Simulation summary

When BiAlO3 (R3m) is calculated with PBEsol, the mass density is 8.496 g/cc, the ⟨dNN⟩ is 1.946 angstrom, the a-axis length is 5.356 angstrom, the lattice parameter c is 6.703 angstrom and the average Al-site bond length (6 nearest neighbors) is 1.914 angstrom. As measured, BiAlO3 (perovskite, R3c) has a density of 8.201 g/cm³ (from unit-cell volume).
We ran r2SCAN on Ta3Nb3C4 (P3m1) and found that its mass density is 10.82 g/cc, its ⟨dNN⟩ is 2.178 angstrom, its a-axis length is 3.162 angstrom, its lattice parameter c is 15.40 angstrom and its average Ta-site bond length (first coordination sphere) is 2.233 angstrom.
When the yttrium scandium aluminum nitride Y3Sc2AlN6 (P3m1) is calculated with PBEsol, the mass density is 5.281 g/cc, the ⟨dNN⟩ is 2.289 angstrom, the a-axis length is 3.268 angstrom, the lattice parameter c is 15.90 angstrom and the average Al-site bond length (6 nearest neighbors) is 2.189 angstrom.
When cobalt digermanide (P-3m1) is calculated with PBE, the mass density is 7.594 g/cc, the ⟨dNN⟩ is 2.422 angstrom, the a-axis length is 3.032 angstrom, the lattice parameter c is 5.609 angstrom and the average Ge-site bond length (3 nearest neighbors) is 2.422 angstrom. Experimentally, CoGe2 (face-centered orthorhombic) has a density of 7.5 g/cm³.
We ran rev-vdW-DF2 on GeGa4Te7 (P-3m1) and found that its mass density is 6.396 g/cc, its ⟨dNN⟩ is 2.817 angstrom, its a-axis length is 4.100 angstrom, its lattice parameter c is 22.20 angstrom and its average Ga-site bond length (6 nearest neighbors) is 2.892 angstrom.
When the Mn-Fe-Cd compound Mn3Fe3Cd2 (P-6m2) is calculated with PBEsol (remark: doubtful), the mass density is 8.931 g/cc.
When BiSbTe3 (Cm) is calculated with PBE+D3(BJ), the mass density is 7.264 g/cc and the ⟨dNN⟩ is 3.062 angstrom.
When Mg3O2Se (P-3m1) is calculated with PBE, the mass density is 3.898 g/cc, the ⟨dNN⟩ is 2.305 angstrom, the a-axis length is 3.307 angstrom, the lattice parameter c is 8.269 angstrom and the average Se-site bond length (6 nearest neighbors) is 2.596 angstrom.
When perovskite barium zirconium sulfide is calculated with r2SCAN, the mass density is 4.352 g/cc, the ⟨dNN⟩ is 2.659 angstrom, the a-axis length is 8.799 angstrom, the lattice constant b is 3.900 angstrom, the lattice parameter c is 14.44 angstrom and the average S-site bond length (first coordination sphere) is 2.590 angstrom. As measured, BaZrS3 (Pnma) has a = 7.076, b = 9.991, c = 7.027 Å (single crystal, 296 K, single-crystal X-ray diffraction, on the paper's own axes).
When niobium ((001) plane strained biaxially by -1%) is calculated with PBEsol, the mass density is 8.896 g/cc, the ⟨dNN⟩ is 2.825 angstrom, the shortest Nb–neighbor distance in the first coordination shell is 2.825 angstrom, the longest Nb–neighbour distance in the first coordination sphere is 2.825 angstrom and the out-of-plane strain ε⊥ for the (001) orientation is 1.164 %. Experiment gives unstrained Nb (bc cubic, Im-3m) a density of 8.57 g/cm³ (293 K).
We ran PBEsol on antiperovskite CdCNi3 and found that its mass density is 9.014 g/cc, its ⟨dNN⟩ is 2.063 angstrom, its a-axis length is 3.811 angstrom and its average Cd-site bond length (12 nearest neighbors) is 2.695 angstrom. Experiment gives it a = 3.844 Å (powder).
When the scandium aluminum nitride Sc3AlN4 (Cmmm) is calculated with PBEsol, the mass density is 4.294 g/cc, the ⟨dNN⟩ is 2.168 angstrom, the a-axis length is 6.176 angstrom, the lattice constant b is 8.805 angstrom, the lattice parameter c is 3.099 angstrom and the average Al-site bond length (6 nearest neighbors) is 2.144 angstrom.